First-principles data

PBE gives LuScTa2O8 (Cm) a volume of 14.6 Å³/atom. Measurements on K2Se (Fm-3m) find a volume of 37.69 Å³/atom (diffraction). LDA gives antifluorite K2Se (Fm-3m) a volume of 34.8 Å³/atom. Stillinger-Weber (force field) gives Cd2Hg3Se2Te3 (Cm) a volume of 31.3 Å³/atom. EAM (force field) gives Cu2AgNi (P21/m) a volume of 13.4 Å³/atom. Measurements on Sb (R-3m) find a volume of 30.21 Å³/atom (299 K, diffraction). PBE predicts that Sb (Im-3m) has a volume of 27.2 Å³/atom. rev-vdW-DF2 gives SnGe7Se5Te3 (Pm) a volume of 25.8 Å³/atom. PBE+D3(BJ) gives TlGaSeTe (P3m1) a volume of 30.0 Å³/atom. SevenNet-0 (machine-learned potential) predicts that AlSc2N3 (Immm) has a volume of 10.6 Å³/atom. PBEsol predicts that Ga3AsSb2 (P3m1) has a volume of 26.7 Å³/atom. MACE-MPA-0 (machine-learned potential) gives Ni4Hf4SiGe3 (P-43m) a volume of 16.6 Å³/atom. Measurements on Cs2GeCl6 (Fm-3m) find a volume of 29.56 Å³/atom (diffraction). PBEsol gives Cs2GeCl6 (Fm-3m) a volume of 29.2 Å³/atom. SevenNet-0+D3(BJ) (machine-learned potential) predicts that PbZr2SnO8 (Cmm2) has a volume of 13.2 Å³/atom. r2SCAN gives Zr2AlRu3 (P-3m1) a volume of 16.0 Å³/atom. r2SCAN predicts that GaRu2P (P21) has a volume of 13.7 Å³/atom. Experimentally, ScP (Fm-3m) has a volume of 18.74 Å³/atom (diffraction). PBE gives rock-salt ScP (Fm-3m) a volume of 18.7 Å³/atom. PBE gives CdZn2SSe2 (Cm) a volume of 24.1 Å³/atom. AM05 predicts that Co9Ta2Ti (Cmmm) has a volume of 11.3 Å³/atom. PET-MAD-S 1.6 (machine-learned potential) predicts that TiWO4 (Pmmm) has a volume of 10.8 Å³/atom. r2SCAN predicts that NbSiC2 (R3m) has a volume of 12.3 Å³/atom. In experiments on WN (P-6m2), the volume is 10.23 Å³/atom (diffraction). PBEsol gives WN (P63mc) a volume of 11.5 Å³/atom. PET-MAD-S 1.6+D3(BJ) (machine-learned potential) gives SnSSe (C2/m) a volume of 24.6 Å³/atom. PBEsol gives YLaH6O6 (P-6) a volume of 9.1 Å³/atom. In experiments on Sn (I41/amd), the volume is 27.05 Å³/atom (diffraction). PBE predicts that β-Sn (I41/amd) has a volume of 28.4 Å³/atom. PET-OMat-S (machine-learned potential) gives elpasolite Cs2KScCl6 (Fm-3m) a volume of 33.9 Å³/atom.